First-principles data

Compound  Space group  System  Theory  Mean atomic volume [Å^3/atom]  experimental value
Mg4S2SeTe  Amm2  -  r2SCAN meta-GGA  26.1  -
AuY  Cmcm, orthorhombic  -  HSEsol  23.2  AuY (Pm-3m): volume 22.54 Å³/atom (diffraction)
ordered In0.5Ga0.5N  R3m, rhombohedral  biaxially strained by +1% in the (0001) plane  DFT (PBEsol)  13.6  -
GaHg2NaS4  I-42m, tetragonal  -  r2SCAN meta-GGA  24.5  -